Computed values

crystal; symmetry; system; functional; remark; calculated energy gap [eV]; measured
SnGeSi22; P1; -; r2SCAN meta-GGA; -; 0.67; -
RbPb2AsBr2; P-6m2; (11-20) surface, 6.4 Å film; HSEsol; -; 1.07; -
Co3Fe2Pt; Pmm2; -; DFT (PBE); -; 0.00; -
wurtzite SiGe; P63mc; (10-10) surface, 10.3 Å film, hydrogen-capped; WC; -; 0.78; Si0.5Ge0.5 (alloy, amorphous): optical gap = 1.43 eV (film, hydrogenated a-Si,Ge:H, about 50 at.% Ge, magnetron sputtered, Tauc plot)
L12 Pd3Au; -; (111) face, 9.1 Å slab; DFT (PBEsol); -; 0.00; -
ZnSnAsP; Cc; (010) surface, 4.1 Å film; HSE06@PBE; -; 1.64; -
Ga3PAs2; Imm2; -; HSE06@PBE; -; 1.68; -
Al3BAs4; R3m; (11-20) face, 9.6 Å slab; DFT (PBE); -; 0.49; -
CaRh2O4; Fd-3m; -; HSE06@PBE; -; 2.89; -
YScAl2N4; Pmmm; -; HSEsol; -; 1.84; -
CsI; Fm-3m; (110) face, 10.8 Å slab; DFT (PBEsol); -; 3.57; bulk CsI (Pm-3m): band gap = 6.2 eV
GaAl2N3; -; (010) surface slab, roughly 14 Å in thickness, a {110} face of the cubic parent, outermost aluminum substituted with yttrium; DFT (PBE); -; 1.09; -
AlRu; -; (110) surface slab, thickness ~8 Å, Ti replacing the outermost Al atoms; DFT-LDA; -; 0.00; -
δ-TiH2; Fm-3m; (110) surface, 7.7 Å film; r2SCAN meta-GGA; -; 0.00; bulk TiH2 (Fm-3m): band gap = 0 eV (metallic, no gap)
ZrTiN2; P4/mmm; (110) surface, 11.1 Å film; DFT (PBE); -; 0.00; -
NiCuSb2; P-3m1; -; DFT-LDA; -; 0.00; -
SrPtIn2; Cmcm; -; WC; -; 0.00; -
GaAlO3; Pmn21; (100) face, 7.7 Å slab; HSEsol; doubtful: the cells may differ in a second way, such as a distortion that only some of them made, so their differences needn't come from the stated change; 4.21; GaAlO3 (alloy, R-3c): band gap = 6.45 eV (film, XPS energy-loss onset)
BiI3; P-31m; ultrathin sheet, 1-layer slab; HSE06 hybrid DFT; -; 3.31; BiI3 (6-layer polytype, R-3): band gap = 2.8 eV (film, 1 layer, scanning tunnelling spectroscopy)
GaAlSb2; P3m1; (11-20) surface, 4.3 Å film; HSE06@PBE; -; 1.96; -
quartz (SiO2); P3221; -; r2SCAN meta-GGA; -; 6.23; band gap = 9.0 eV (quartz, approximate)
Zn4S3Se; P3m1; (11-20) face, 5.7 Å slab; HSE06 hybrid DFT; -; 3.75; -
BiTaO4; Pmn21; -; DFT (PBE); -; 2.40; BiTaO4 (phase not stated): band gap = 2.6 eV
wurtzite InP; P63mc; (10-10) face, 10.9 Å slab; DFT-LDA; -; 1.09; InP (P63mc): band gap = 1.42 eV (nanostructure, 300 K, photoluminescence)